* HfTaAl6 (space group P4/mmm, no. 123): r2SCAN bulk modulus B_0 128 GPa
* Ti3NbN4 (space group P63/mmc), spin-orbit: if heavy: r2SCAN phonon-limited resistivity at room temperature along the most conductive direction (r2SCAN, with any spin-orbit correction) 47.01 micro-ohm cm, resistivity anisotropy ρ_max/ρ_min (r2SCAN, with any spin-orbit correction) 1.14, Ziman resistivity ρ_e-ph at T = 77 K (r²SCAN plus SOC correction, if any) 3.97 micro-ohm cm, r2SCAN phonon-limited temperature coefficient of resistivity α at room temperature with any correction for spin-orbit coupling 0.433 % per K, Drude momentum relaxation time of electrons at room temperature in r2SCAN, with any spin-orbit coupling correction included 5.2 fs, unscreened free-carrier plasma energy (r2SCAN meta-GGA, any SOC correction included) 4.30 eV
* Cu2BeSiTe4 (space group I-4, no. 82): r2SCANh calculated energy band gap 1.39 eV
* Ag (space group C2221): r2SCAN mass density 10.24 g cm⁻³, energy relative to competing phases 32 meV atom⁻¹, cohesive energy (E_coh) 2.84 eV atom⁻¹, DOS at E_F 0.26 per eV per atom [measured: Ag (Fm-3m): cohesive energy = 69.12 kcal/mol (heat of atomization); Ag (cubic close-packed, Fm-3m): density = 10.5 g/cm³]
* ZnIn2GeN4 (space group I-42m, no. 121): HSE06 calculated min. direct gap 1.52 eV, calculated E_g (with SOC) 1.52 eV
* Y2SnS4 (space group R-3m, no. 166): Meep, on r2SCAN with the gap of HSE06 wire grid polarizer contrast ratio at 193 nm 17.5 dB, wire-grid polarizer transmittance at 193 nm 29 %
* Pb2GeO6 (space group P42/mnm, no. 136): r2SCAN volume 12.3 Å3/atom
* Sc4Mo5C9 (space group P63/mmc, no. 194): r2SCAN volume 11.0 Å3/atom
* BaCaN4 (space group C2/m, no. 12): PBEsol phonon-limited electrical resistivity at room temperature in the lowest-resistivity direction 14.44 micro-ohm cm, electrical resistivity anisotropy ratio (max/min) 2.28, ρ_ph(77 K) from Ziman's resistivity formula 2.87 micro-ohm cm, phonon-limited TCR at room temperature 0.388 % per K, Drude transport lifetime τ_tr at room temperature 8.8 fs, plasma frequency (PBEsol) 4.92 eV
* Au2InGaTe4 (space group I222), temperature: 600, bands: hse06, carriers: electrons, doping: 19: strained cells' levels (r2SCAN, without spin-orbit coupling) deformation potential constant E_1 for electrons 0.6 eV
* Sc4HfTiN6 (space group C2/m, no. 12): r2SCAN shear elastic modulus 183 GPa, E 436 GPa
* Sn4Sb(111) slab (space group C2/m, no. 12): r2SCAN specific surface energy 0.36 J/m²
* Hg2Te (space group P-3m1, no. 164): r2SCAN ΔE_f -0.02 eV atom⁻¹
* lead zirconate (space group Pbam, no. 55): r2SCAN volume 14.4 Å3/atom [measured: volume = 14.25 Å³/atom (300 K, diffraction)]
* GaCCl6F (space group P-1): r2SCAN+rVV10 volume 25.5 Å3/atom
* zirconium dodecaboride (space group Fm-3m, no. 225): PBEsol electron-phonon-coupling-weighted log-average phonon energy 23.9 meV, λ_L (clean limit) 38 nm, ξ_0 (clean limit) 362 nm, Fermi-surface variation of the superconducting energy gap Δ 10 %, twice the first moment of the Eliashberg function α²F(ω) 1161 meV²
* ScNb3O6 (space group P-62m, no. 189), temperature: 300: Boltzmann equation in r2SCAN r2SCAN BTE lattice thermal conductivity at room temperature, averaged over x, y and z 32.03 W/(m·K), κ_lat along the lowest-conductivity axis (T = 300 K, BTE, r²SCAN) 16.12 W/(m·K), ratio of maximum to minimum directional lattice thermal conductivity at room temperature from the Boltzmann transport equation with the r2SCAN functional 2.48, mean fractional phonon linewidth at room temperature from r²SCAN Boltzmann transport calculations 0.58 %, off-diagonal share of the lattice thermal conductivity at room temperature from r2SCAN Boltzmann transport 0.62 %
* perovskite cadmium metastannate(010) slab: r2SCAN specific surface energy 1.30 J/m²
* tristrontium tungstate (space group P21/c, no. 14), temperature: 300: r2SCAN+U κ_ph ∥ c (300 K, BTE, r2SCAN with Hubbard U) 1.93 W/(m·K)
* BiCdO3 (space group R3, no. 146), wavelength: 430, thickness: 400, diameter: 20, bias: 0.8, gap: HSE06, bands: semilocal, shift: 0.12: a photodiode's simulation (drift-diffusion from r2SCAN and HSE06, with an input set by hand) (remark: with an input set by hand) photodiode f_3dB 11.36 GHz, quantum efficiency η at λ = 430 nm 99 %, product of 3 dB bandwidth and QE 11.30 GHz, photodiode saturation current density 3391.3 A/cm²
* Mn3Ni2Cu (space group P-3m1, no. 164): r2SCAN largest site-resolved magnetic moment 3.73 μB, μ_0M_s 2.01 T, abs(P(E_F)) 35 %, E(lowest non-FM order) − E(FM) 16.7 meV per magnetic atom
* CaY4ReIr2AlH24(11-20) slab (space group R3m, no. 160): r2SCAN specific surface energy 0.70 J/m²
* Au2Zn3 (space group Cmcm, no. 63): r2SCAN+rVV10 maximum plasma frequency over all directions 8.70 eV
* Pb4Lu2O7 (space group P21, no. 4): an independent-particle absorption spectrum (r2SCAN, shifted to HSE06's gap) calculated offset of the absorption edge above E_g 0.06 eV, birefringence Δn at 589 nm 0.040, refractive index at a wavelength of 589 nm 2.34
* Y2Bi12O14(TeO3)4Te2S (space group Fmm2): r2SCAN+rVV10 bulk modulus B_0 55 GPa
* CaNiH3(221) slab (space group Pm-3m, no. 221), ISPIN = 1: r2SCAN specific surface energy 1.05 J/m²
* Ga3AlN4 (space group Cm): r2SCAN piezoelectric d coefficient for hydrostatic loading 0.0 pC/N, maximum shear-mode piezoelectric charge coefficient 4.1 pC/N, k²_max (thickness-shear mode) 2.6 %
* Na5Ca2N (space group R-3m, no. 166): r2SCAN bulk resistivity at room temperature 5.2 micro-ohm cm
* NiGeTe (space group P213): a learned potential, on a structure that the potential relaxed and DFT didn't mean atomic volume of the structure optimised with a machine-learned potential and not with DFT 18.27 Å3/atom, formation energy from a machine-learning potential on its own relaxed structure without DFT relaxation -0.208 eV atom⁻¹, MLIP energy above competing phases (MLIP-relaxed structure, no DFT relaxation) 51 meV atom⁻¹
* RuTeSe (space group P213, no. 198), wavelength: 670, thickness: 2500, diameter: 30, bias: 5, gap: HSE06, bands: semilocal: HSE06, with r2SCAN's spin-orbit correction calculated band gap energy E_g of the photodiode material 1.23 eV
* Rb2PtC2 (space group P4122, no. 91): r2SCAN bulk modulus B_0 43 GPa
* Zn5OS4 (space group I-4, no. 82): r2SCAN+rVV10 ΔE_f -1.07 eV atom⁻¹